DFT results

| Crystal | Symmetry | Case | Functional | Remark | Result | measured |
|---|---|---|---|---|---|---|
| InBSb2 | P-4m2, tetragonal | - | DFT (PBE) | - | calculated bandgap 0.0 eV | - |
| K2MgGeO4 | F-43m | on the lattice of K2MgSnO4 | DFT (PBE) | - | nearest-neighbor distance averaged over all atoms 2.308 Å; average Ge-site bond length (4 nearest neighbors) 1.810 Å | - |
| Ag5PS4Cl2 | Amm2, orthorhombic | uniaxial [001] strain of +3% | PBE+D3 | - | mh* (harmonic average over directions) 1.425 m_e | - |
| cassiterite (SnO2) | - | (001)-plane biaxial strain: -2% | DFT (PBE) | - | strain component in the direction normal to (001) 1.476 % | - |
| GaIn2Sb3 | P3m1, trigonal | - | MACE-MPA-0 (machine-learned potential) | - | atomic volume 34 Å³/atom | - |
| NbTaK2O6 | R3m, rhombohedral | - | DFT (PBE) | - | calculated bandgap 2.3 eV | KTa0.5Nb0.5O3 (alloy): band gap 3.6 eV |
| BaIn4 | I4/mmm | - | DFT (PBE) | - | density of electronic states g(E) within roughly 0.2 eV on either side of the Fermi level 0.300 states/eV per atom | - |
| cubic BiLi3 | Fm-3m, cubic | - | r2SCAN meta-GGA | - | atomic volume 19 Å³/atom | - |
| Bi3GaIn2 | P3m1, trigonal | - | PET-OMAD-S (machine-learned potential) | without LO-TO splitting | highest Γ-point phonon frequency 165 cm^-1 | - |
| ReMoS2Se2 | Cm, monoclinic | uniaxial [010] strain of -1.6% | PBE+D3(BJ) | - | atomic volume 18 Å³/atom | - |
| Sn2ZnMgO6 | R3, rhombohedral | under 6 GPa pressure | HSE06@PBE | - | calculated bandgap 4.0 eV | - |
| PdLi2 | P6/mmm, hexagonal | - | PET-OMat-S (machine-learned potential) | - | atomic volume 14 Å³/atom | volume 14.02 Å³/atom (diffraction) |
| beta-Sn | I41/amd | +1% biaxial strain in the (001) plane | r2SCAN meta-GGA | - | density of electronic states g(E) within roughly 0.2 eV on either side of the Fermi level 0.469 states/eV per atom; mean Fermi velocity ⟨vF⟩ 13.04 10⁵ m/s | - |
| Li2AgMnO3 | P42/mnm | - | r2SCAN meta-GGA | - | largest atomic spin magnetic moment 3.490 μ_B | - |
| In2PSb | P3m1, trigonal | - | revTPSS | - | atomic volume 30 Å³/atom | - |
| Sr2NbAgO6 | Fm-3m | on the lattice of Sr2NbCuO6 | PBE+rVV10L | - | calculated bandgap 0.0 eV | - |
| TaWHfC3 | P3m1, trigonal | - | PET-OMAD-S (machine-learned potential) | - | atomic volume 11 Å³/atom | - |
| Al4As3Sb | Pmm2 | -2.4% biaxial strain in the (100) plane | PET-MAD-S 1.6 (machine-learned potential) | - | elastic strain energy 11.67 meV atom⁻¹; ⟨σ∥⟩ (tension positive) -3.281 GPa | - |
| Si2GeO6 | C222, orthorhombic | - | PET-OMat-S (machine-learned potential) | - | atomic volume 15 Å³/atom | - |
| Ti2CN | Pmm2, orthorhombic | (100)-plane biaxial strain: +2.4% | GFN1-xTB (tight binding) | - | elastic strain energy 16.51 meV atom⁻¹; ⟨σ∥⟩ (tension positive) 10.20 GPa | - |
| VLaSr3O6 | C2/c, monoclinic | - | r2SCAN meta-GGA | - | magnetic moment 0.2 μB per atom | - |
| SnPb3C2Ge2 | P3m1 | - | PW91 | - | density of electronic states g(E) within roughly 0.2 eV on either side of the Fermi level 0.242 states/eV per atom | - |
| ScInN2 | P4/mmm | -1.5% uniaxial strain along [001] | DFT (PBEsol) | - | lattice parameter along the a axis 3.228 Å; cell length c 4.531 Å; density 6.606 g/cm^3; nearest-neighbor distance averaged over all atoms 2.266 Å; shortest bond length from In to its first coordination sphere 2.266 Å; distance from In to its farthest first-shell neighbor 2.282 Å | - |
| NbLiSe3 | C2/m, monoclinic | - | SevenNet-l3i5 (machine-learned potential) | doubtful: it relaxed to a cell whose proportions differ from the given one's by over 8% | atomic volume 24 Å³/atom | - |
| Al2Ga3N5 | R3m, rhombohedral | (0001)-plane biaxial strain: -0.75% | r2SCAN meta-GGA | - | mh* (harmonic average over directions) 0.581 m_e; elastic strain energy 1.947 meV atom⁻¹; ⟨σ∥⟩ (tension positive) -3.661 GPa | - |
| NbSiC2 | P6_3mc, hexagonal | - | LAK | doubtful: it includes the strain energy of another functional's geometry | formation energy 0.1 eV atom⁻¹ | - |
| NaGaSeTe | R3m | - | DFT-LDA | - | formation energy -0.1 eV atom⁻¹ | - |
| FeW3 | R-3m, rhombohedral | - | DFT-LDA | - | magnetic moment 0.5 μB per atom | - |
| Zn2As2O7 | C2/m | +2.4% biaxial strain in the (010) plane | mBJ | - | calculated lowest direct band-gap energy E_dir 4.036 eV | - |
| BaHfAsBi | R3m, rhombohedral | - | DFT (PBE) | - | atomic volume 30 Å³/atom | - |
| Heusler MnCo2Ga | Fm-3m | - | r2SCAN meta-GGA | - | density of electronic states g(E) within roughly 0.2 eV on either side of the Fermi level 0.713 states/eV per atom; mean Fermi velocity ⟨vF⟩ 2.425 10⁵ m/s; degree of spin polarisation around EF 0.70 %; largest atomic spin magnetic moment 2.953 μ_B | ordered moment 3 μB (L21, for Mn) |
| Al3ScN4 | P3m1, trigonal | - | DFT (PBE) | - | formation energy -1.6 eV atom⁻¹ | - |